Calculated properties

Formula	Space group	Case	Method	Theoretical smallest valence-to-conduction band gap at the same k-point [eV]	experiment
rhombohedral ordered In₀.₈Al₀.₂As₀.₈Sb₀.₂	R3m, no. 160	-	r²SCAN	0.212	-
Li2Sr2PAs	P-6m2	on the lattice of Li2Ba2PAs	CAM-B3LYP	3.966	-
MgZn3O4	P3m1	-	PBEsol	1.144	MgZn3O4 (alloy, P63mc): band gap = 3.83 eV (film, optical absorption)
rhombohedral ordered ZnS₀.₄Se₀.₄Te₀.₂	R3m, no. 160	-	r2SCAN50	3.700	-